First-principles data

| crystal | space group | system | functional | remark | result | measured |
|---|---|---|---|---|---|---|
| nickel monosilicide (NiSi) | P63/mmc | started as NiAs type | GGA-PBEsol | - | density of states within about 0.2 eV of the Fermi level 0.444 states/eV per atom; mean Fermi velocity 7.081 10⁵ m/s | - |
| WTiSi2 | Pmc21 | +1.5% uniaxial strain along [010], other dimensions held | r2SCAN meta-GGA | - | density of states within about 0.2 eV of the Fermi level 0.665 states/eV per atom; energy relative to the unstrained cell 4.105 meV/atom; uniaxial stress, positive in tension 6.311 GPa | - |
| NbN | P63/mmc | on the lattice of MoN | r2SCAN+rVV10 | - | density of states within about 0.2 eV of the Fermi level 0.259 states/eV per atom; mean Fermi velocity 5.009 10⁵ m/s | - |
| delta-tungsten mononitride | - | +1% biaxial strain in the (0001) plane | GGA-PBEsol | doubtful: the k-mesh, or the interpolation on it, may be too coarse | density of states within about 0.2 eV of the Fermi level 0.493 states/eV per atom | - |
| lithium zinc hydride LiZnH2 | P4/mmm | - | vdW-DF | - | density of states within about 0.2 eV of the Fermi level 0.165 states/eV per atom; mean Fermi velocity 8.656 10⁵ m/s | - |
| zirconium rhenium selenide ZrReSe4 | P-6m2 | - | PBE+D3(BJ) | - | density of states within about 0.2 eV of the Fermi level 0.621 states/eV per atom | - |
| γ′-Ni3Al | Pm-3m | +2.4% uniaxial strain along [001] | r2SCAN meta-GGA | - | density of states within about 0.2 eV of the Fermi level 0.586 states/eV per atom; mean Fermi velocity 3.115 10⁵ m/s; spin polarisation near the Fermi level -62.54 %; largest spin moment on one atom 0.336 μB | unstrained Ni3Al (cubic Cu3Au type (L1_2), Pm-3m): ordered moment 0.075 μB (for Ni, magnetisation) |
| Ge4SnC3 | P3m1 | +1% biaxial strain in the (0001) plane | rev-vdW-DF2 | - | density of states within about 0.2 eV of the Fermi level 0.216 states/eV per atom | - |
| antiperovskite Sc3InB | Pm-3m | at 3 GPa | AM05 | - | density of states within about 0.2 eV of the Fermi level 1.083 states/eV per atom | - |
| bcc Fe | Im-3m | - | AM05 | - | density of states within about 0.2 eV of the Fermi level 0.932 states/eV per atom; mean Fermi velocity 4.097 10⁵ m/s; spin polarisation near the Fermi level 46.87 %; shear modulus (Hill average) 98.53 GPa; Young's modulus (Hill average) 254.7 GPa; elastic constant C11 301.3 GPa | shear modulus 81.6 GPa (293 K, soft), Young's modulus 197 GPa (refined iron), C11 233 GPa (α, single crystal) |
| NbPt2S2Te4 | P3m1 | - | PBE+D3(BJ) | - | density of states within about 0.2 eV of the Fermi level 0.569 states/eV per atom | - |
| tantalum tungsten selenide TaWSe4 | P-6m2 | +0.75% uniaxial strain along [11-20] | PBE+D3(BJ) | - | density of states within about 0.2 eV of the Fermi level 0.418 states/eV per atom; energy relative to the unstrained cell 0.500 meV/atom; uniaxial stress, positive in tension 1.173 GPa | - |
| hcp lithium | - | - | GGA-PBEsol | - | density of states within about 0.2 eV of the Fermi level 0.492 states/eV per atom; mean Fermi velocity 7.817 10⁵ m/s | - |
| intermetallic In3Sn | Cmmm | -1.5% biaxial strain in the (010) plane | GGA-PBE | - | density of states within about 0.2 eV of the Fermi level 0.452 states/eV per atom; mean Fermi velocity 9.740 10⁵ m/s; mean in-plane stress, positive in tension -0.991 GPa | - |
| RhCu2 | I4/mmm | - | GGA-PBEsol | - | density of states within about 0.2 eV of the Fermi level 1.024 states/eV per atom; mean Fermi velocity 3.248 10⁵ m/s | - |
| tetragonal molybdenum digermanide | - | - | GGA-PBE | - | density of states within about 0.2 eV of the Fermi level 0.253 states/eV per atom; mean Fermi velocity 3.872 10⁵ m/s | - |
| zinc antimonide Zn5Sb | R32 | - | revPBE | - | density of states within about 0.2 eV of the Fermi level 0.282 states/eV per atom | - |
| intermetallic PtCu3Sn4 | P2/m | +2% biaxial strain in the (010) plane, other dimensions held | GGA-PBE | - | density of states within about 0.2 eV of the Fermi level 0.381 states/eV per atom; energy relative to the unstrained cell 8.663 meV/atom; mean in-plane stress, positive in tension 3.328 GPa | - |
| Cu2FCl | P4/mmm | at 4 GPa | GGA-PBE | doubtful | density of states within about 0.2 eV of the Fermi level 0.050 states/eV per atom | - |
| CsCl-type ruthenium aluminide | - | - | GGA-PBE | - | density of states within about 0.2 eV of the Fermi level 0.821 states/eV per atom; mean Fermi velocity 5.419 10⁵ m/s; shear modulus (Hill average) 105.9 GPa; Young's modulus (Hill average) 269.9 GPa; elastic constant C11 311.8 GPa; elastic constant C12 143.6 GPa | shear modulus 106 GPa (polycrystal, experimental column of Table 8), Young's modulus 271 GPa (polycrystal, experimental column of Table 8) |
| titanium tungsten oxide TiWO5 | Amm2 | +1.6% uniaxial strain along [010], other dimensions held | DFT-LDA | - | density of states within about 0.2 eV of the Fermi level 0.085 states/eV per atom; energy relative to the unstrained cell 3.796 meV/atom; uniaxial stress, positive in tension 6.445 GPa | - |
| NiAs-type TiSb | P63/mmc | started as P63/mmc | SCAN | - | density of states within about 0.2 eV of the Fermi level 0.826 states/eV per atom; mean Fermi velocity 2.670 10⁵ m/s | - |
| gold sulfide Au8S | Immm | - | rev-vdW-DF2 | - | density of states within about 0.2 eV of the Fermi level 0.336 states/eV per atom | - |
| PbAl2SnO6 | Fm-3m | - | GGA-PBEsol | - | density of states within about 0.2 eV of the Fermi level 0.455 states/eV per atom | - |
| MnPtGeSi | P21 | - | GGA-PBEsol | - | density of states within about 0.2 eV of the Fermi level 0.369 states/eV per atom; spin polarisation near the Fermi level -14.07 %; largest spin moment on one atom 1.299 μB | - |
| intermetallic Au4SnBi | R3 | at 8 GPa | r2SCAN meta-GGA | - | density of states within about 0.2 eV of the Fermi level 0.303 states/eV per atom | - |
| cobalt nickel silicide CoNiSi4 | R-3m | - | WC | - | density of states within about 0.2 eV of the Fermi level 0.183 states/eV per atom | - |
| intermetallic Ru4Pt | I4/mmm | - | GGA-PBEsol | - | density of states within about 0.2 eV of the Fermi level 0.965 states/eV per atom | - |
| diamond cubic tin | - | +1% biaxial strain in the (001) plane | PBE+D3(BJ) | - | density of states within about 0.2 eV of the Fermi level 0.070 states/eV per atom; energy relative to the unstrained cell 1.235 meV/atom; mean in-plane stress, positive in tension 0.534 GPa | - |
| tantalum nitride (TaN) | P-6m2 | on the lattice of VN | WC | - | density of states within about 0.2 eV of the Fermi level 0.085 states/eV per atom | - |
| MoVC2 | Pmma | +1.5% biaxial strain in the (010) plane | vdW-DF-cx | - | density of states within about 0.2 eV of the Fermi level 0.615 states/eV per atom | - |
| hafnium zirconium titanium nitride Hf2ZrTi2N5 | R-3m | +0.75% uniaxial strain along [0001] | GGA-PBE | - | density of states within about 0.2 eV of the Fermi level 0.400 states/eV per atom; energy relative to the unstrained cell 0.610 meV/atom; uniaxial stress, positive in tension 2.522 GPa | - |